Relaxed structures from a DFT study of interstitial Co in AlAs (F-43m)

They can include metastable forms and reference structures, such as a clean host or a free molecule. Learned potentials proposed many of the starting structures, and made any amorphous part.

A periodic cell (Al27As27Co, atomic moments summing to 1.2 μB), relaxed in r2SCAN:
55
Lattice="-8.5181 0 8.5181 0 8.5181 8.5181 -8.5181 8.5181 0" pbc="T T T"
Al -0.047 0.086 0.042
Al -5.709 5.7 0.013
Al -2.802 0.098 2.796
Al -5.695 8.502 2.849
Al -5.706 2.843 2.867
Al -2.854 5.681 2.863
As -4.273 4.259 4.278
As -7.115 7.096 4.274
As -9.928 9.972 4.286
Al -8.524 2.848 5.677
Al -5.69 5.678 5.695
Al -8.54 8.503 5.693
Al -2.842 8.498 5.694
Al -5.696 11.267 5.692
Al -11.371 11.365 5.709
Al -8.506 14.213 5.709
As -7.109 4.26 7.112
As -9.962 7.095 7.114
As -4.267 7.096 7.119
As -12.797 9.926 7.104
As -7.127 9.907 7.133
As -9.94 12.782 7.12
Al -11.381 2.874 8.519
Al -8.526 5.684 8.527
Al -11.375 8.518 8.531
Al -5.692 8.496 8.545
Al -8.536 11.349 8.54
Al -14.192 11.367 8.529
Al -11.362 14.198 8.541
As -9.953 4.278 9.948
As -12.786 7.094 9.949
As -4.291 9.976 9.927
As -9.941 15.639 9.947
As -7.114 7.09 9.966
As -9.952 9.932 9.957
As -15.612 9.967 9.967
As -12.786 12.787 9.966
As -7.117 12.777 9.952
Al -8.526 2.869 11.368
Al -8.525 8.518 11.38
Al -11.367 11.354 11.37
Al -14.192 14.224 11.401
Al -8.537 14.199 11.37
As -12.699 15.668 12.695
As -9.936 7.089 12.795
As -12.773 9.909 12.778
As -7.096 9.918 12.811
As -15.59 12.759 12.831
As -9.964 12.788 12.794
Al -11.399 14.233 14.193
Co -14.229 14.461 14.152
Al -14.193 16.975 14.211
As -9.971 9.972 15.612
As -12.85 12.783 15.581
As -15.696 15.643 15.708

A periodic cell (Al64As64Co, atomic moments summing to 1.1 μB), relaxed in r2SCAN:
129
Lattice="-11.3574 0 11.3574 0 11.3574 11.3574 -11.3574 11.3574 0" pbc="T T T"
Al -5.64 5.645 0.006
Al -8.525 8.532 0.045
Al -2.83 0.006 2.829
Al -5.679 2.846 2.835
Al -8.518 5.684 2.837
Al -11.365 8.521 2.847
Al -5.68 8.518 2.836
Al -8.518 11.362 2.844
As -4.256 4.263 4.255
As -7.098 7.101 4.257
As -9.94 9.942 4.261
As -12.774 12.781 4.26
Al -5.624 0.017 5.623
Al -8.516 2.842 5.681
Al -2.835 2.846 5.679
Al -11.354 5.678 5.674
Al -5.676 5.681 5.676
Al -14.191 8.511 5.684
Al -8.518 8.519 5.677
Al -2.836 8.518 5.68
Al -11.357 11.358 5.682
Al -8.511 14.184 5.677
As -7.098 4.266 7.097
As -9.938 7.101 7.096
As -4.257 7.101 7.097
As -12.779 9.939 7.098
As -7.096 9.939 7.096
As -15.612 12.781 7.096
As -9.937 12.779 7.098
As -12.769 15.622 7.099
Al -8.525 0.043 8.524
Al -5.681 2.842 8.515
Al -11.364 2.852 8.518
Al -14.192 5.688 8.509
Al -8.518 5.683 8.518
Al -2.836 5.684 8.518
Al -11.357 8.52 8.517
Al -5.678 8.519 8.518
Al -0.043 8.532 8.526
Al -14.206 11.346 8.522
Al -8.516 11.357 8.516
Al -2.844 11.362 8.519
Al -11.35 14.2 8.524
Al -5.677 14.184 8.511
As -9.939 4.266 9.939
As -12.778 7.103 9.935
As -7.096 7.101 9.938
As -15.644 9.922 9.921
As -9.937 9.941 9.936
As -4.261 9.942 9.94
As -12.78 12.775 9.933
As -7.099 12.779 9.937
As -15.612 15.616 9.932
As -9.924 15.63 9.923
As -18.455 12.794 9.951
As -12.79 18.46 9.953
Al -14.203 8.525 11.347
Al -8.525 14.2 11.35
Al -11.349 17.035 11.349
Al -11.353 0.006 11.353
Al -14.192 2.838 11.358
Al -8.518 2.852 11.364
Al -11.357 5.686 11.357
Al -5.674 5.678 11.353
Al -8.517 8.52 11.356
Al -2.847 8.521 11.366
Al -17.034 11.356 11.352
Al -11.358 11.359 11.357
Al -5.683 11.358 11.357
Al -14.193 14.195 11.357
As -12.775 4.263 12.774
As -15.613 7.101 12.772
As -9.935 7.103 12.777
As -12.775 9.937 12.775
As -7.099 9.94 12.779
As -18.452 9.956 12.787
As -21.293 12.78 12.775
As -15.615 12.778 12.774
As -9.935 12.776 12.779
As -4.261 12.781 12.774
As -18.451 15.624 12.778
As -12.771 15.619 12.771
As -7.101 15.622 12.769
As -15.619 18.456 12.778
As -9.954 18.459 12.79
As -12.77 21.3 12.77
Al -11.358 2.838 14.191
Al -14.195 5.681 14.194
Al -8.508 5.689 14.192
Al -11.347 8.525 14.202
Al -5.685 8.512 14.192
Al -8.523 11.347 14.205
Al -14.193 11.358 14.192
Al -17.033 14.197 14.195
Al -11.357 14.196 14.193
Al -14.194 17.034 14.193
As -12.773 7.101 15.612
As -15.611 9.935 15.611
As -9.923 9.922 15.643
As -18.452 12.774 15.613
As -12.775 12.778 15.615
As -7.098 12.781 15.611
As -21.276 15.607 15.602
As -15.612 15.618 15.612
As -9.933 15.616 15.612
As -18.455 18.461 15.62
As -12.778 18.455 15.618
As -15.596 21.279 15.595
Al -11.362 5.645 16.995
Al -17.032 11.353 17.032
Al -11.353 11.356 17.034
Al -14.196 14.197 17.034
Al -17.035 17.041 17.034
Al -19.843 19.866 17.076
As -18.435 15.591 18.435
As -18.44 21.408 18.439
As -12.787 9.955 18.452
As -15.614 12.773 18.452
As -9.952 12.794 18.454
As -12.778 15.624 18.451
As -21.386 18.439 18.474
As -15.619 18.46 18.453
Co -19.531 19.504 19.537
Al -19.834 17.015 19.831
Al -17.075 19.865 19.839
As -12.775 12.78 21.293
As -15.604 15.608 21.276
As -21.283 21.287 21.283
As -18.476 18.439 21.386

A periodic cell (Al27As27Co, charge +1, atomic moments summing to 1.9 μB), relaxed in r2SCAN:
55
Lattice="-8.5181 0 8.5181 0 8.5181 8.5181 -8.5181 8.5181 0" pbc="T T T"
Al -2.857 2.854 0.036
Al -8.472 5.754 2.732
As -4.252 4.256 4.224
As -7.085 7.112 4.225
As -9.934 9.936 4.226
Al -2.832 2.836 5.642
Al -8.437 2.855 5.622
Al -5.663 5.676 5.633
Al -8.524 8.512 5.642
Al -2.839 8.456 5.639
Al -5.717 11.354 5.674
As -7.071 4.271 7.072
As -9.929 7.082 7.064
As -4.258 7.089 7.072
As -12.763 9.936 7.06
As -7.106 9.915 7.078
As -9.933 12.773 7.063
Al -8.503 0.019 8.486
Al -5.647 2.845 8.476
Al -8.504 5.676 8.486
Al -2.828 5.667 8.477
Al -14.25 5.751 8.514
Al -11.349 8.513 8.472
Al -5.677 8.505 8.491
Al -8.52 11.351 8.48
As -9.922 4.271 9.917
As -12.765 7.11 9.907
As -7.09 7.091 9.907
As -9.921 9.916 9.897
As -4.263 9.919 9.919
As -15.622 9.978 9.887
As -12.76 12.781 9.912
As -7.092 12.773 9.894
As -9.949 15.648 9.875
Al -8.518 2.845 11.343
Al -11.36 5.673 11.33
Al -5.67 5.676 11.324
Al -14.242 8.51 11.265
Al -8.504 8.506 11.322
Al -2.836 8.513 11.34
Al -11.319 11.361 11.292
Al -5.669 11.359 11.326
As -9.925 7.088 12.736
As -12.787 9.906 12.733
As -7.073 9.919 12.734
As -15.605 12.782 12.749
As -9.846 12.801 12.697
As -12.761 15.592 12.75
Co -11.435 11.479 14.049
Al -8.519 5.667 14.165
Al -5.65 8.513 14.159
Al -11.343 14.179 14.164
As -9.961 9.982 15.552
As -12.817 12.787 15.649
As -15.632 15.644 15.559

A periodic cell (Al27As27Co, charge +1, atomic moments summing to 1.9 μB), relaxed in r2SCAN with forces of up to 0.20 eV/Å left:
55
Lattice="-8.5181 0 8.5181 0 8.5181 8.5181 -8.5181 8.5181 0" pbc="T T T"
Al -2.825 0.024 2.829
Al -5.636 2.865 2.833
Al -8.495 5.697 2.841
As -4.235 4.293 4.262
As -7.084 7.121 4.256
As -9.914 9.951 4.251
Al -2.802 2.873 5.647
Al -8.52 2.863 5.686
Al -11.364 5.702 5.669
Al -5.666 5.702 5.672
Al -8.497 8.538 5.672
As -7.092 4.29 7.088
As -9.931 7.121 7.074
As -4.231 7.094 7.099
As -12.826 9.891 7.057
As -7.063 9.949 7.084
As -9.837 12.825 7.074
Co -11.577 11.493 8.261
Al -11.353 2.857 8.499
Al -5.732 2.861 8.53
Al -14.182 5.696 8.488
Al -8.528 5.695 8.498
Al -11.356 8.491 8.503
Al -5.64 8.537 8.503
Al -8.421 11.393 8.504
Al -11.324 14.212 8.517
As -9.938 4.281 9.915
As -12.784 7.116 9.926
As -7.115 7.149 9.89
As -15.629 9.939 9.935
As -9.96 10.01 9.883
As -4.238 9.96 9.929
As -7.055 12.812 9.948
As -9.916 15.632 9.945
As -12.796 12.801 9.984
Al -8.525 2.858 11.333
Al -11.356 5.693 11.327
Al -5.734 5.762 11.349
Al -14.196 8.533 11.348
Al -8.514 8.556 11.332
Al -11.358 11.389 11.413
As -9.953 7.145 12.73
As -7.114 9.996 12.74
As -15.61 12.79 12.743
As -12.777 9.944 12.774
As -9.921 12.813 12.784
As -12.774 15.64 12.752
Al -8.482 5.76 14.1
Al -5.752 8.504 14.102
Al -11.354 8.533 14.195
Al -14.185 11.384 14.179
As -9.936 9.955 15.604
As -12.77 12.797 15.597
As -15.618 15.637 15.599
Al -8.524 8.532 17.019

A periodic cell (Al27As27Co, charge -1), relaxed in r2SCAN with forces of up to 0.24 eV/Å left:
55
Lattice="-8.5181 0 8.5181 0 8.5181 8.5181 -8.5181 8.5181 0" pbc="T T T"
Al -5.674 5.656 0.026
Al -2.841 5.663 2.825
Al -5.68 8.499 2.837
As -4.271 4.251 4.231
As -7.121 7.075 4.246
As -9.925 9.921 4.239
Al -2.841 2.828 5.636
Al -11.335 5.666 5.695
Al -5.697 5.652 5.665
Al -14.185 8.49 5.703
Al -8.53 8.491 5.685
Al -5.687 11.322 5.704
Al -8.519 14.166 5.704
As -12.759 9.943 7.028
As -7.078 4.216 7.098
As -9.948 7.107 7.133
As -4.28 7.109 7.061
As -7.131 9.926 7.112
As -9.98 12.767 7.096
Al -8.497 5.658 8.501
Al -2.86 5.7 8.492
Al -17.028 8.52 8.516
Al -5.697 8.496 8.517
Al -14.112 11.31 8.531
Al -8.59 11.319 8.536
Al -2.836 11.342 8.517
Al -11.35 8.574 8.578
Co -11.531 10.968 8.878
As -9.924 4.245 9.933
As -12.774 7.088 9.939
As -15.596 9.931 9.928
As -4.267 9.92 9.93
As -7.126 12.756 9.924
As -12.795 12.852 9.901
As -9.94 15.615 9.919
As -7.075 7.052 9.955
As -9.815 9.882 10.037
Al -17.018 11.334 11.345
Al -11.402 11.299 11.274
Al -5.701 11.334 11.346
Al -8.484 8.436 11.402
Al -14.183 14.158 11.394
Al -8.55 14.164 11.35
Al -11.362 17.017 11.352
As -9.984 12.747 12.749
As -9.945 7.061 12.799
As -12.802 9.941 12.772
As -7.083 9.903 12.79
As -15.617 12.749 12.799
As -12.766 15.599 12.792
Al -11.372 8.526 14.173
Al -8.524 11.355 14.169
As -9.939 9.929 15.604
As -12.781 12.765 15.623
As -15.611 15.594 15.633

A periodic cell (Al27As27Co, atomic moments summing to 1.1 μB), relaxed in r2SCAN with forces of up to 0.16 eV/Å left:
55
Lattice="-8.5181 0 8.5181 0 8.5181 8.5181 -8.5181 8.5181 0" pbc="T T T"
Al -0.047 2.809 2.846
Al -2.86 5.632 2.84
As -4.303 4.237 4.242
As -7.109 7.117 4.224
As -9.985 9.915 4.25
Al -5.702 5.693 5.645
Al -2.881 2.825 5.665
Al -0.044 5.64 5.662
Al -8.532 8.514 5.654
As -7.122 4.279 7.062
As -9.954 7.103 7.074
As -4.277 7.115 7.056
As -12.82 9.923 7.088
As -7.119 9.947 7.061
As -9.982 12.762 7.087
Al -5.696 2.875 8.486
Al -8.541 5.679 8.495
Al -2.866 5.701 8.487
Al -11.365 8.523 8.497
Al -5.702 8.526 8.479
Al -8.546 11.344 8.491
Al -5.705 14.155 8.485
Co -14.886 7.826 9.166
As -9.945 4.246 9.921
As -12.733 7.094 9.945
As -7.123 7.11 9.902
As -9.962 9.943 9.918
As -4.284 9.948 9.897
As -15.622 10.004 9.92
As -12.798 12.804 9.907
As -7.131 12.754 9.904
As -9.961 15.643 9.893
Al -5.714 5.687 11.326
Al -8.55 8.511 11.331
Al -2.877 8.521 11.316
Al -5.714 11.347 11.321
Al -11.364 11.395 11.321
Al -8.516 14.233 11.293
Al -14.168 8.557 11.381
As -7.138 9.945 12.74
As -15.647 12.773 12.741
As -9.945 12.826 12.728
As -12.812 15.627 12.739
As -9.956 7.077 12.751
As -12.761 9.985 12.766
Al -5.716 8.531 14.15
Al -8.541 11.392 14.148
Al -11.36 8.522 14.158
Al -14.22 11.377 14.168
Al -11.376 14.225 14.156
As -15.677 15.636 15.533
As -9.972 9.985 15.563
As -12.79 12.797 15.575
Al -8.584 8.578 16.983
Al -11.383 11.381 17.009

A periodic cell (Al64As64Co, atomic moments summing to 1.1 μB), relaxed in r2SCAN:
129
Lattice="-11.3574 0 11.3574 0 11.3574 11.3574 -11.3574 11.3574 0" pbc="T T T"
Al -5.679 2.844 2.838
Al -8.518 5.679 2.842
Al -2.842 5.677 2.852
Al -5.674 8.506 2.851
Al -8.526 11.349 2.852
Al -11.356 14.181 2.853
As -4.26 4.258 4.265
As -7.095 7.092 4.266
As -9.944 9.93 4.27
As -12.779 12.766 4.269
Al -5.671 0.012 5.671
Al -8.521 2.84 5.683
Al -2.837 2.843 5.679
Al -11.356 5.687 5.681
Al -5.681 5.671 5.687
Al -8.511 8.512 5.681
Al -2.838 8.513 5.681
Al -11.367 11.341 5.692
Al -5.676 11.35 5.681
Al -8.527 14.182 5.684
Al -11.355 17.035 5.682
As -7.101 4.254 7.109
As -9.926 7.096 7.098
As -4.259 7.095 7.101
As -12.792 9.919 7.12
As -7.097 9.935 7.102
As -15.614 12.79 7.095
As -9.945 12.766 7.105
As -12.775 15.619 7.101
Al -8.52 0.007 8.523
Al -11.356 2.839 8.526
Al -8.52 5.672 8.529
Al -11.328 8.514 8.527
Al -5.678 8.513 8.522
Al -14.192 11.386 8.522
Al -8.515 11.353 8.524
Al -2.839 11.352 8.52
Al -17.036 14.192 8.527
Al -11.352 14.201 8.521
Al -5.68 14.172 8.532
Al -14.197 17.033 8.523
Al -8.525 17.036 8.528
Al -11.356 19.871 8.521
Co -14.847 7.844 9.173
As -7.098 7.095 9.942
As -9.927 9.942 9.944
As -4.26 9.935 9.941
As -18.453 12.771 9.949
As -12.766 12.791 9.943
As -7.103 12.765 9.947
As -15.617 15.615 9.943
As -9.939 15.617 9.944
As -12.777 18.453 9.942
As -9.938 4.254 9.952
As -12.699 7.088 9.972
As -15.627 10.007 9.951
Al -11.364 5.632 11.402
Al -17.024 5.683 11.352
Al -14.165 8.543 11.409
Al -8.521 8.506 11.363
Al -17.069 11.343 11.396
Al -5.684 11.344 11.366
Al -11.343 11.368 11.357
Al -19.872 14.191 11.364
Al -14.2 14.193 11.363
Al -8.512 14.201 11.361
Al -2.848 14.172 11.363
Al -17.038 17.03 11.364
Al -11.362 17.029 11.364
Al -14.198 19.871 11.361
Al -8.526 19.864 11.358
Al -11.356 22.708 11.359
As -12.797 4.232 12.799
As -15.607 7.1 12.79
As -9.94 7.086 12.782
As -18.471 9.915 12.798
As -7.103 9.925 12.787
As -12.753 9.962 12.794
As -21.295 12.771 12.782
As -15.621 12.771 12.78
As -9.931 12.786 12.784
As -4.266 12.766 12.785
As -18.456 15.611 12.784
As -12.784 15.613 12.785
As -7.095 15.627 12.778
As -15.618 18.453 12.781
As -9.942 18.452 12.779
As -12.779 21.294 12.779
Al -11.348 8.515 14.2
Al -14.195 11.363 14.203
Al -8.516 11.357 14.2
Al -2.842 11.354 14.198
Al -17.036 14.19 14.2
Al -11.357 14.197 14.204
Al -19.873 17.03 14.2
Al -14.203 17.031 14.204
Al -17.037 19.864 14.205
Al -11.357 19.872 14.194
As -12.772 7.099 15.618
As -15.613 9.936 15.618
As -9.935 9.938 15.62
As -18.457 12.772 15.62
As -12.776 12.778 15.625
As -7.099 12.786 15.615
As -21.295 15.612 15.622
As -15.623 15.611 15.623
As -9.939 15.621 15.622
As -18.455 18.443 15.624
As -12.773 18.455 15.609
As -15.618 21.299 15.611
Al -11.356 11.353 17.041
Al -14.198 14.195 17.04
Al -17.074 16.988 17.047
Al -19.872 19.872 17.034
Al -14.2 19.872 17.014
As -15.648 18.446 18.383
As -18.469 21.322 18.437
As -12.776 9.932 18.459
As -15.616 12.772 18.458
As -9.941 12.78 18.461
As -18.473 15.591 18.481
As -12.767 15.611 18.451
As -21.291 18.457 18.457
Al -17.083 19.901 19.848
Al -14.196 16.985 19.879
As -12.776 12.772 21.298
As -15.62 15.585 21.304
As -18.462 18.458 21.294
As -21.292 21.294 21.296

A periodic cell (Al27As27Co, charge +2, net moment 3 μB), relaxed in HSE06:
55
Lattice="-8.5181 0 8.5181 0 8.5181 8.5181 -8.5181 8.5181 0" pbc="T T T"
Al -0.078 0.073 0.07
Al -2.808 2.799 0.059
Al -5.683 5.689 0.12
Al -2.788 0.071 2.789
Al -0.073 2.801 2.789
Al -5.691 2.861 2.871
Al -8.512 5.687 2.871
Al -2.865 5.681 2.875
Al -5.691 8.513 2.872
As -4.275 4.269 4.281
As -7.102 7.102 4.278
As -9.945 9.948 4.302
Al -5.691 0.121 5.693
Al -8.524 2.866 5.693
Al -2.859 2.863 5.693
Al -11.269 5.683 5.701
Al -5.691 5.681 5.694
Al -0.112 5.68 5.696
Al -8.506 8.513 5.691
Al -2.871 8.506 5.694
Al -5.689 11.274 5.692
As -7.107 4.269 7.106
As -9.936 7.132 7.126
As -4.278 7.1 7.109
As -7.119 9.939 7.129
As -12.766 9.959 7.13
As -9.958 12.768 7.132
Al -5.691 2.86 8.516
Al -8.518 5.682 8.51
Al -2.867 5.683 8.515
Al -11.359 8.532 8.545
Al -5.691 8.507 8.517
Al -8.53 11.36 8.542
As -9.959 4.301 9.943
As -7.133 7.122 9.937
As -4.302 9.949 9.949
As -12.774 12.77 9.938
As -9.948 15.591 9.949
As -12.768 7.127 9.973
As -15.601 9.949 9.951
As -9.948 9.953 9.955
As -7.121 12.775 9.966
Al -5.689 5.688 11.268
Al -8.539 8.531 11.366
Al -11.366 11.36 11.369
As -9.96 7.123 12.779
As -12.775 9.936 12.78
As -7.134 9.963 12.776
As -15.639 12.761 12.783
As -9.941 12.776 12.774
As -12.773 15.634 12.777
Co -14.233 14.254 14.184
As -9.957 9.948 15.597
As -12.783 12.787 15.636
As -15.637 15.63 15.652

A periodic cell (Al27As27Co, charge +1, net moment 2 μB), relaxed in HSE06:
55
Lattice="-8.5181 0 8.5181 0 8.5181 8.5181 -8.5181 8.5181 0" pbc="T T T"
Al -2.854 5.66 2.836
Al -5.699 8.506 2.822
Al -8.521 11.332 2.822
As -7.105 7.08 4.245
As -9.952 9.931 4.246
As -4.269 4.246 4.251
Al -8.526 8.504 5.643
Al -2.852 2.828 5.667
Al -11.305 5.726 5.735
Al -5.686 5.66 5.666
Al -2.84 8.507 5.68
Al -5.745 11.283 5.73
Al -8.519 14.191 5.68
As -7.105 4.241 7.083
As -9.91 7.124 7.129
As -4.263 7.08 7.083
As -12.793 9.93 7.085
As -7.14 9.892 7.123
As -9.953 12.772 7.084
Al -5.7 2.814 8.514
Al -8.53 5.633 8.509
Al -11.397 8.504 8.512
Al -5.659 8.504 8.507
Al -0.01 8.5 8.511
Al -2.839 11.331 8.506
Al -8.529 11.37 8.509
Al -11.358 14.191 8.517
Al -5.699 14.189 8.505
As -9.952 4.241 9.936
As -12.793 7.08 9.935
As -7.151 7.127 9.887
As -15.63 9.921 9.925
As -9.916 9.892 9.897
As -4.265 9.931 9.934
As -7.105 12.769 9.935
As -9.946 15.609 9.927
As -12.791 12.766 9.95
Al -5.755 5.732 11.282
Al -2.841 8.498 11.34
Al -11.311 11.283 11.291
Al -8.536 14.19 11.34
Al -8.532 8.504 11.379
Al -5.686 11.346 11.353
As -9.953 7.079 12.776
As -12.788 9.947 12.768
As -7.106 9.931 12.773
As -15.602 12.766 12.766
Co -12.8 12.801 12.756
As -9.972 12.766 12.77
As -12.788 15.585 12.769
Al -5.699 8.498 14.197
Al -8.536 11.332 14.198
As -9.944 9.92 15.613
As -12.786 12.766 15.588
As -15.628 15.609 15.612

A periodic cell (Al27As27Co, net moment 1 μB), relaxed in HSE06:
55
Lattice="-8.5181 0 8.5181 0 8.5181 8.5181 -8.5181 8.5181 0" pbc="T T T"
Al -2.8 2.799 0.008
Al -5.678 5.676 0.038
Al -2.776 0.011 2.78
Al -5.672 2.833 2.838
Al -0.001 2.798 2.8
Al -8.513 5.662 2.85
Al -2.833 5.668 2.837
Al -5.67 8.502 2.845
As -4.252 4.254 4.257
As -7.096 7.092 4.261
As -9.923 9.932 4.259
Al -5.671 0.028 5.674
Al -8.513 2.848 5.669
Al -5.673 5.67 5.678
Al -0.032 5.677 5.683
Al -8.515 8.5 5.69
Al -2.842 8.504 5.675
Al -11.351 11.351 5.676
As -7.097 4.26 7.099
As -9.955 7.074 7.081
As -4.258 7.093 7.101
As -12.768 9.942 7.107
As -7.084 9.931 7.087
As -9.942 12.768 7.109
Al -8.513 5.685 8.515
Al -11.344 8.506 8.509
Al -5.688 8.501 8.519
Al -8.506 11.34 8.509
Al -14.183 11.367 8.516
Al -11.366 14.18 8.518
As -9.927 4.255 9.931
As -12.764 7.103 9.941
As -15.591 9.924 9.923
As -9.93 9.931 9.932
As -4.257 9.93 9.928
As -7.105 12.767 9.945
As -9.906 15.593 9.909
As -7.081 7.075 9.957
As -12.777 12.781 9.951
Al -8.508 8.506 11.347
Al -11.35 11.353 11.352
Al -14.168 14.185 11.399
As -12.746 15.724 12.748
As -9.938 7.104 12.769
As -12.759 9.92 12.762
As -7.104 9.942 12.771
As -15.698 12.751 12.786
As -9.946 12.779 12.778
Co -13.842 13.815 13.852
Al -14.164 11.33 14.165
Al -11.394 14.184 14.166
As -9.921 9.925 15.597
As -15.591 15.599 15.596
As -12.785 12.75 15.701
Al -17.013 17.028 17.016

A periodic cell (Al27As27Co, charge -1), relaxed in HSE06 with forces of up to 0.21 eV/Å left:
55
Lattice="-8.5181 0 8.5181 0 8.5181 8.5181 -8.5181 8.5181 0" pbc="T T T"
Al -2.829 5.665 2.835
Al -8.51 11.324 2.829
As -4.253 4.249 4.259
As -7.094 7.098 4.259
As -9.928 9.916 4.252
Al -5.675 5.672 5.68
Al -8.514 8.511 5.7
Al -11.346 11.337 5.673
Al -8.515 14.186 5.671
As -7.1 4.259 7.102
As -9.961 7.064 7.066
As -4.258 7.101 7.098
As -12.773 9.935 7.103
As -7.064 9.964 7.067
As -9.933 12.768 7.097
Al -8.523 5.69 8.527
Al -11.342 8.496 8.505
Al -5.696 8.515 8.522
Al -8.501 11.34 8.505
Al -2.823 11.328 8.52
Al -14.183 11.361 8.52
Al -11.357 14.181 8.509
As -9.93 4.239 9.939
As -12.771 7.097 9.94
As -15.601 9.925 9.93
As -9.928 9.927 9.93
As -4.245 9.917 9.938
As -12.767 12.779 9.934
As -7.092 12.768 9.936
As -9.916 15.598 9.921
As -7.064 7.065 9.964
Al -8.502 8.498 11.346
Al -11.332 17.007 11.341
Al -14.178 8.513 11.365
Al -5.669 11.338 11.353
Al -11.354 11.354 11.354
Al -14.151 14.148 11.434
Al -8.505 14.179 11.36
As -15.701 12.779 12.746
As -9.939 7.101 12.776
As -12.776 9.943 12.775
As -7.102 9.937 12.777
As -9.935 12.78 12.767
As -12.771 15.696 12.762
Co -13.862 13.837 13.872
Al -11.365 8.518 14.182
Al -14.157 11.441 14.159
Al -8.519 11.363 14.185
Al -11.434 14.15 14.153
Al -14.187 17.032 14.188
As -9.929 9.928 15.605
As -15.599 15.607 15.601
As -12.745 12.771 15.703
Al -14.185 14.183 17.033
Al -17.019 17.024 17.02

A periodic cell (Al27As27Co, charge +3, net moment 4 μB), relaxed in HSE06:
55
Lattice="-8.5181 0 8.5181 0 8.5181 8.5181 -8.5181 8.5181 0" pbc="T T T"
Al -0.066 0.059 0.066
Al -2.802 2.808 0.061
Al -5.699 5.692 0.107
Al -2.801 0.06 2.798
Al -0.065 2.795 2.797
Al -5.69 2.858 2.866
Al -8.525 5.692 2.86
Al -2.866 5.693 2.87
Al -5.697 8.526 2.867
As -4.272 4.26 4.279
As -7.111 7.094 4.276
As -9.953 9.945 4.29
Al -5.684 0.106 5.699
Al -8.517 2.858 5.694
Al -2.86 2.86 5.696
Al -11.277 5.691 5.685
Al -5.688 5.692 5.693
Al -0.108 5.687 5.702
Al -8.52 8.529 5.688
Al -2.867 8.527 5.695
Al -5.692 11.296 5.693
As -7.104 4.263 7.109
As -9.935 7.115 7.123
As -4.27 7.093 7.114
As -7.121 9.934 7.121
As -12.772 9.959 7.131
As -9.968 12.767 7.127
Al -5.691 2.86 8.523
Al -8.515 5.69 8.518
Al -2.858 5.691 8.528
Al -11.364 8.54 8.537
Al -5.686 8.528 8.518
Al -8.534 11.375 8.535
As -7.119 7.114 9.939
As -15.608 9.942 9.949
As -4.29 9.946 9.95
As -12.777 12.765 9.933
As -9.949 4.291 9.955
As -12.779 7.116 9.966
As -9.951 9.947 9.953
As -7.122 12.767 9.97
As -9.952 15.607 9.95
Al -5.681 5.688 11.274
Al -8.535 8.541 11.365
Al -11.367 11.376 11.369
As -9.96 7.116 12.783
As -12.782 9.935 12.78
As -7.123 9.951 12.779
As -15.65 12.774 12.769
As -9.931 12.767 12.781
As -12.775 15.637 12.782
Co -14.224 14.215 14.195
As -9.951 9.943 15.61
As -12.776 12.776 15.645
As -15.637 15.638 15.643

A periodic cell (Al27As27Co, charge +3, net moment 2 μB), relaxed in HSE06:
55
Lattice="-8.5181 0 8.5181 0 8.5181 8.5181 -8.5181 8.5181 0" pbc="T T T"
Al -2.828 0.007 2.832
Al -5.679 2.855 2.842
Al -8.522 5.697 2.828
As -4.259 4.248 4.262
As -7.096 7.085 4.256
As -9.941 9.931 4.263
Al -5.688 0.007 5.691
Al -8.52 2.84 5.688
Al -2.838 2.854 5.681
Al -11.31 5.739 5.73
Al -5.676 5.692 5.678
Al -8.524 8.521 5.658
Al -5.753 11.303 5.755
As -7.094 4.247 7.095
As -9.911 7.106 7.129
As -4.254 7.085 7.096
As -12.776 9.932 7.096
As -7.133 9.879 7.136
As -9.937 12.769 7.1
Al -8.517 0.011 8.522
Al -11.348 2.839 8.52
Al -5.686 2.839 8.522
Al -14.21 5.697 8.518
Al -8.518 5.664 8.52
Al -2.825 5.698 8.523
Al -11.383 8.522 8.515
Al -5.653 8.522 8.526
Al -8.518 11.383 8.52
As -9.941 4.247 9.946
As -12.782 7.084 9.945
As -7.128 7.109 9.91
As -15.62 9.93 9.936
As -9.904 9.88 9.905
As -4.26 9.931 9.945
As -7.099 12.767 9.94
As -9.933 15.616 9.935
As -12.771 12.765 9.956
Al -5.728 5.741 11.309
Al -11.284 11.304 11.285
Al -8.515 2.839 11.354
Al -11.359 5.692 11.364
Al -14.206 8.538 11.351
Al -8.512 8.523 11.384
As -9.94 7.085 12.785
As -7.095 9.931 12.778
As -12.777 9.955 12.779
Co -12.781 12.742 12.778
As -15.598 12.765 12.785
As -9.956 12.764 12.772
As -12.777 15.596 12.778
Al -11.347 8.539 14.208
Al -17.031 14.216 14.214
As -9.932 9.929 15.624
As -12.784 12.763 15.602
As -15.62 15.616 15.624

A periodic cell (Al27As27Co, charge -1, net moment 2 μB), relaxed in HSE06 with forces of up to 0.18 eV/Å left:
55
Lattice="-8.5181 0 8.5181 0 8.5181 8.5181 -8.5181 8.5181 0" pbc="T T T"
Al -2.818 2.817 0.02
Al -5.692 5.697 0.02
As -4.257 4.254 4.249
As -7.118 7.115 4.249
As -9.924 9.922 4.24
Al -5.687 5.682 5.654
Al -8.524 8.519 5.693
Al -11.358 11.332 5.661
Al -11.273 5.735 5.795
Al -5.745 11.259 5.807
As -4.288 7.155 7.045
As -9.896 12.757 7.035
As -7.149 4.274 7.051
As -12.775 9.886 7.055
As -9.882 7.141 7.2
As -7.152 9.873 7.213
Al -2.801 5.714 8.345
Al -5.706 2.806 8.382
Al -8.467 5.668 8.584
Al -5.675 8.463 8.588
Al -11.341 8.574 8.57
Al -8.573 11.341 8.568
As -12.75 12.783 9.603
As -12.772 7.118 9.944
As -15.603 9.947 9.902
As -7.107 12.776 9.944
As -9.948 15.604 9.886
As -9.919 4.244 9.968
As -7.017 7.013 10.047
As -4.24 9.919 9.958
As -10 10.011 10.035
Al -8.512 8.515 11.32
Al -11.577 11.566 11.35
Al -13.993 13.981 11.32
Al -8.53 14.206 11.344
Al -11.352 5.686 11.362
Al -14.202 8.53 11.359
Al -16.987 11.347 11.379
Al -5.684 11.34 11.359
Al -11.347 16.989 11.365
As -9.926 7.116 12.762
As -7.114 9.932 12.772
As -12.814 9.977 12.775
As -15.578 12.754 12.824
As -9.971 12.82 12.76
As -12.746 15.577 12.799
Co -12.853 12.853 13.123
Al -11.375 8.541 14.144
Al -5.671 8.488 14.15
Al -8.556 11.369 14.146
Al -8.499 5.673 14.161
As -9.945 9.938 15.589
As -15.613 15.617 15.597
As -12.78 12.774 15.685
Al -8.516 8.515 17.013
